Simulation summary

[DFT-PBE] AgRh (space group P4/mmm): magnetic moment = 0.28 μB/atom
[DFT-PBEsol] B3N2P (space group P3m1, no. 156), S substitutional on N (S_N) (site 2 of 2), 1 out of 8: substitution energy = 3.39 eV
[vdW-DF] beta-Si3N4 (space group P6_3/m, no. 176), (0001) surface plane, slab thickness = 7.3 Å (remark: doubtful: it includes the strain energy of another functional's geometry): surface energy = 2.85 J/m2 [experiment: Si3N4 (phase not stated): mean surface energy 1.8 J/m² (powder, clean, not oxidised)]
[PW91] zinc gallium oxide (ZnGa2O4) (space group I4_1/amd, no. 141), Au substitutional on Zn (Au_Zn), 1 out of 4 (remark: doubtful: it includes the strain energy of another functional's geometry): substitution energy = 5.26 eV
[HSE06@PBE] MoSeTe (space group P-3m1, no. 164), free-standing 2D crystal, 1 layer thick (remark: doubtful): electron affinity = 3.78 eV
[DFT-PBEsol] GeSiO4 (space group Cmmm, no. 65), (010) surface plane, slab thickness = 9.2 Å: electron affinity = 5.48 eV
[DFT-PBEsol] Sn2SSe (space group R-3m), neutral Sn vacancy (next to 6 Se), 32-atom cell, from the pure elements (remark: doubtful): formation energy = 0.97 eV
[DFT-PBE] TiPI (space group P3m1), sheet, 4 layers (remark: doubtful): work function = 3.69 eV
[DFT (LDA)] Ge3Si (space group P3m1, no. 156), neutral Ge self-interstitial (Ge_i), 36 atoms/cell: calculated gap between filled and empty levels = 0.000 eV
[r²SCAN+rVV10+SOC] palladium nickel silicide (PdNiSi2) (space group P2_1/m, no. 11): density of states within about 0.4 eV of the Fermi level = 0.308 states/eV per atom
[PW91] indium gallium nitride (InGa2N3) (space group Cm, no. 8), Al substitutional on In (Al_In) (site 1 of 2), 1 out of 4 (remark: doubtful: it includes the strain energy of another functional's geometry): substitution energy = -3.05 eV
[DFT-PBEsol] CdSiBi2 (space group I-42d, no. 122), (110) surface plane, slab thickness = 9.2 Å: surface energy = 0.39 J/m2
[DFT-PBE] SrZn2Sb2 (space group P-3m1), Mg substituting for Zn, 1 in 12: lattice constant a = 4.581 Å, lattice constant c = 7.757 Å, mean distance from the doped site to its 4 nearest neighbours = 2.839 Å, change in volume per atom = 0.789 %
[DFT-PBE] rhombohedral Bi (space group R-3m, no. 166), (11-20) surface plane, slab thickness = 13.7 Å: surface energy = 0.38 J/m2 [experiment: Bi (phase not stated): mean surface energy 0.55 J/m² (523 K)]
[DFT-PBEsol] cesium zinc bromide (Cs3ZnBr5) (space group I4/mcm, no. 140): lattice constant a = 9.537 Å, lattice constant c = 15.00 Å [experiment: a = 9.633, c = 15.141 Å (X-ray diffraction)]
[DFT-PBE] mercury zinc telluride (Hg2ZnTe3) (space group C2, no. 5): calculated band gap = 0.62 eV
[WC] Pd (space group Fm-3m): volume = 14.7 Å³/atom [experiment: volume 14.75 Å³/atom (diffraction)]
[DFT-PBE] Bi2O2Se (space group I4/mmm, no. 139), (101) surface plane, slab thickness = 3.7 Å: mean distance to the nearest neighbour = 2.294 Å, distance between the film's outermost nuclei = 1.974 Å, shortest distance between two atoms = 2.125 Å
[DFT-r2SCAN] Ge3Si3N8 (space group R3, no. 146), neutral Si self-interstitial (Si_i), 28 atoms/cell: largest shift of a host atom = 0.659 Å
[DFT-PBEsol] Cr3Si (space group Pm-3n), Ga substituting for Si, 1 in 8: lattice constant a = 4.474 Å, mean distance from the doped site to its 12 nearest neighbours = 2.525 Å, change in volume per atom = 0.560 %
[mBJ] Co8GeSi7 (space group R3, no. 146), Au substitutional on Co (Au_Co) (site 4 of 4), 1 out of 16: calculated gap between filled and empty levels = 0.000 eV
[DFT (LDA)] molybdenum chromium carbide (MoCrC2) (space group P6_3/mmc, no. 194), neutral Mo antisite on the Cr site (Mo_Cr), 32-atom supercell, elemental reference states (remark: doubtful: it includes the strain energy of another functional's geometry): formation energy = -0.05 eV
[rev-vdW-DF2] BN (space group P-6m2, no. 187), free-standing 2D crystal, 1 layer thick: formation energy = -1.30 eV/atom
[r²SCAN+D3(BJ)] cadmium zinc sulfide (CdZn3S4) (space group P3m1, no. 156), In substitutional on Cd (In_Cd), 1 out of 4 (remark: doubtful: the moment doesn't fit the electron count, so bands are partly filled on this k-mesh): net spin moment of the cell = 0.889 μB, largest spin moment on one atom = 0.151 μB
[PBE+D3(BJ)] Cu2SeTe (space group Pmm2, no. 25), free-standing 2D crystal, layer count 3: mean distance to the nearest neighbour = 2.482 Å, height between the outermost atoms = 16.67 Å, mean spacing of the layers = 6.468 Å
[DFT-PBEsol] Ge3Si5 (space group P3m1, no. 156), Sb substitutional on Si (Sb_Si) (site 3 of 5), 1 out of 20: substitution energy = 0.79 eV
[optB88-vdW] Sn2Ge2Se3Te (space group Pm, no. 6), free-standing 2D crystal, layer count 2 (remark: doubtful): electron affinity = 3.76 eV
[DFT-PBE] lanthanum bismuth antimonide (La4BiSb) (space group I4mm, no. 107), (100) surface plane, slab thickness = 4.7 Å: density of states within about 0.2 eV of the Fermi level = 2.043 states/eV per atom
[DFT-r2SCAN] LaIn6 (space group P4/nbm) (remark: doubtful: it includes the strain energy of another functional's geometry): formation energy = -0.35 eV/atom
[r²SCAN+D4] Ba4F4I3Cl (space group I4mm, no. 107): calculated band gap = 4.61 eV
[DFT-r2SCAN] RbGeCl3 (space group P2_1/m, no. 11): formation energy = -1.50 eV/atom
[DFT-r2SCAN] In6PAs3Sb2 (space group P3m1, no. 156): density of states within about 0.4 eV of the Fermi level = 0.430 states/eV per atom